Computed values

Within PBE, Pb2BiTaO6 in R-3, #148 (-2% uniaxial strain along [11-20]) is found to have a unit cell dimension a of 6.168 angstrom, a c-axis length of 14.29 angstrom, a ρ of 9.675 g/cc, a mean nearest-neighbour distance of 2.151 angstrom, a smallest first-neighbour distance of oxygen of 2.006 angstrom and a maximum first-shell O–neighbour separation r_max of 2.022 angstrom.

zinc blende InSb (+2.4% uniaxial strain along [111]) was studied in PBE, where its unit cell dimension a equals 6.668 angstrom, its ρ equals 5.302 g/cc, its mean nearest-neighbour distance equals 2.880 angstrom, its smallest first-neighbour distance of antimony equals 2.880 angstrom, its maximum first-shell Sb–neighbour separation r_max equals 2.911 angstrom and its average lateral strain equals -0.481 %. As measured, unstrained InSb (zincblende, F-43m) has a = 6.465 Å and a density of 5.8 g/cm³ (300 K).

Within r²SCAN+D3(BJ), In3GaTe2S2 in P3m1 (+1.5% biaxial strain in the (0001) plane) is found to have a unit cell dimension a of 4.095 angstrom, a c-axis length of 16.71 angstrom, a ρ of 5.021 g/cc, a mean nearest-neighbour distance of 2.650 angstrom, a smallest first-neighbour distance of indium of 2.581 angstrom and a maximum first-shell In–neighbour separation r_max of 2.793 angstrom.

Within rev-vdW-DF2, MoReS4 in Cm, #8 is found to have a unit cell dimension a of 12.42 angstrom, a cell length b of 3.136 angstrom, a c-axis length of 5.498 angstrom, a ρ of 6.437 g/cc, a mean nearest-neighbour distance of 2.395 angstrom and a conventional unit cell angle β of 98.61 degrees.

Within r²SCAN, Cd3SnS2Te2 in P4/mmm is found to have a unit cell dimension a of 4.135 angstrom, a c-axis length of 11.92 angstrom, a ρ of 6.316 g/cc, a mean nearest-neighbour distance of 2.855 angstrom, a smallest first-neighbour distance of cadmium of 2.776 angstrom and a maximum first-shell Cd–neighbour separation r_max of 3.183 angstrom.

half-Heusler NiMnSb in F-43m, #216 was studied in PBEsol, where its unit cell dimension a equals 5.820 angstrom, its ρ equals 7.930 g/cc and its mean nearest-neighbour distance equals 2.520 angstrom. In experiments on it, a = 5.903 Å (bulk) and the density is 7530 kg/m³ (C1_b half-Heusler).

Cd4Zn2Se3Te3 in Cm (-1.2% uniaxial strain along [010]) was studied in PBE, where its unit cell dimension a equals 16.44 angstrom, its cell length b equals 4.361 angstrom, its c-axis length equals 10.63 angstrom, its ρ equals 5.432 g/cc, its mean nearest-neighbour distance equals 2.627 angstrom and its smallest first-neighbour distance of zinc equals 2.473 angstrom.

Within PBEsol, WMo in Cmmm, #65 (+2.4% biaxial strain in the (100) plane) is found to have a unit cell dimension a of 3.091 angstrom, a cell length b of 4.554 angstrom, a c-axis length of 4.550 angstrom, a ρ of 14.51 g/cc, a mean nearest-neighbour distance of 2.750 angstrom and a smallest first-neighbour distance of molybdenum of 2.750 angstrom.

Within PBEsol, RhAuPb4 in I422 (+1.6% uniaxial strain along [110]) is found to have a unit cell dimension a of 6.995 angstrom, a c-axis length of 5.755 angstrom, a ρ of 13.32 g/cc, a mean nearest-neighbour distance of 2.956 angstrom, a smallest first-neighbour distance of gold of 2.878 angstrom and a maximum first-shell Au–neighbour separation r_max of 3.013 angstrom.

Within PBE, rhombohedral Al4C3 (+1.6% biaxial strain in the (0001) plane) is found to have a unit cell dimension a of 3.408 angstrom, a c-axis length of 25.00 angstrom, a ρ of 2.852 g/cc, a mean nearest-neighbour distance of 1.986 angstrom, a smallest first-neighbour distance of carbon of 1.927 angstrom and a maximum first-shell C–neighbour separation r_max of 2.205 angstrom. Experiment gives unstrained Al4C3 (D71, R-3m) a density of 2.95 g/cm³. Experiment gives unstrained Al4C3 (R-3m) a = 3.338, c = 25.002 Å (powder X-ray diffraction).

Within PBEsol, NiPtSi2 in P21, #4 (at 12 GPa) is found to have a unit cell dimension a of 4.261 angstrom, a cell length b of 4.952 angstrom, a c-axis length of 4.642 angstrom, a ρ of 10.51 g/cc, a mean nearest-neighbour distance of 2.303 angstrom and an avg. NN distance at the Pt site (13 neighbors) of 2.690 angstrom.

SiC in Cm (-0.8% uniaxial strain along [010]) was studied in PBEsol, where its unit cell dimension a equals 10.85 angstrom, its cell length b equals 2.880 angstrom, its c-axis length equals 5.614 angstrom, its ρ equals 3.091 g/cc, its mean nearest-neighbour distance equals 1.720 angstrom and its smallest first-neighbour distance of silicon equals 1.830 angstrom. Experimentally, unstrained SiC (hexagonal or cubic) has a density of 3.217 g/cm³.

FeCo2Te4 in C2/m, #12 (at 5 GPa) was studied in PBE, where its unit cell dimension a equals 12.19 angstrom, its cell length b equals 3.817 angstrom, its c-axis length equals 6.541 angstrom, its ρ equals 8.662 g/cc, its mean nearest-neighbour distance equals 2.521 angstrom and its smallest first-neighbour distance of tellurium equals 2.502 angstrom.

Within PBE+U, SrCdCr4O8 in Immm is found to have a unit cell dimension a of 3.840 angstrom, a cell length b of 8.294 angstrom and a c-axis length of 11.94 angstrom.

Within r²SCAN, Ba2TiPbO6 in P4/mmm is found to have a unit cell dimension a of 4.153 angstrom, a c-axis length of 8.260 angstrom, a ρ of 7.291 g/cc and a mean nearest-neighbour distance of 2.184 angstrom.

Within PBE, NaLaZr2O6 in P4/mmm, #123 is found to have a unit cell dimension a of 4.110 angstrom, a c-axis length of 8.371 angstrom, a ρ of 5.170 g/cc, a mean nearest-neighbour distance of 2.227 angstrom, a smallest first-neighbour distance of lanthanum of 2.744 angstrom and a maximum first-shell La–neighbour separation r_max of 2.907 angstrom.

Within PBEsol, LaBiAl2O6 in R32 is found to have a unit cell dimension a of 5.356 angstrom, a c-axis length of 13.00 angstrom, a ρ of 7.681 g/cc and a mean nearest-neighbour distance of 2.007 angstrom.

A two-dimensional crystal of SnO was studied in LDA, where its unit cell dimension a equals 3.731 angstrom, its mean nearest-neighbour distance equals 2.204 angstrom and its thickness between the outermost atoms equals 2.346 angstrom.

Within LDA, Co3NiSi4 in R3, #146 (+2.4% uniaxial strain along [0001]) is found to have a unit cell dimension a of 6.138 angstrom, a c-axis length of 7.786 angstrom, a ρ of 6.821 g/cc, a mean nearest-neighbour distance of 2.292 angstrom, a smallest first-neighbour distance of nickel of 2.305 angstrom and a maximum first-shell Ni–neighbour separation r_max of 2.707 angstrom.

LaCu2 in P6/mmm (at 1.5 GPa) was studied in PBEsol, where its unit cell dimension a equals 4.256 angstrom, its c-axis length equals 3.694 angstrom, its ρ equals 7.624 g/cc, its mean nearest-neighbour distance equals 2.663 angstrom, its smallest first-neighbour distance of copper equals 2.457 angstrom and its maximum first-shell Cu–neighbour separation r_max equals 2.457 angstrom. In experiments on LaCu2 (P6/mmm) at ambient pressure, a = 4.346, c = 3.82 Å (300 K, powder X-ray diffraction).

Sc5AlN6 in C2/m (-2% biaxial strain in the (001) plane) was studied in PBE, where its unit cell dimension a equals 13.48 angstrom, its cell length b equals 3.089 angstrom, its c-axis length equals 6.346 angstrom, its ρ equals 4.329 g/cc, its mean nearest-neighbour distance equals 2.158 angstrom and its smallest first-neighbour distance of nitrogen equals 2.125 angstrom.

Within PBEsol, BiScO3 in Pnma, #62 is found to have a unit cell dimension a of 5.842 angstrom, a cell length b of 8.000 angstrom, a c-axis length of 5.537 angstrom, a ρ of 7.750 g/cc, a mean nearest-neighbour distance of 2.140 angstrom and a smallest first-neighbour distance of scandium of 2.110 angstrom.

Within r²SCAN, TiMo4Cr3N8 in P3m1, #156 (-3% biaxial strain in the (0001) plane) is found to have a unit cell dimension a of 2.723 angstrom, a c-axis length of 22.13 angstrom, a ρ of 8.179 g/cc, a mean nearest-neighbour distance of 2.069 angstrom, a smallest first-neighbour distance of titanium of 2.111 angstrom and a maximum first-shell Ti–neighbour separation r_max of 2.120 angstrom.

GaAlO3 in Cm, #8 was studied in PBE, where its unit cell dimension a equals 12.22 angstrom, its cell length b equals 3.009 angstrom, its c-axis length equals 5.770 angstrom, its ρ equals 4.664 g/cc, its mean nearest-neighbour distance equals 1.841 angstrom and its conventional unit cell angle β equals 103.8 degrees.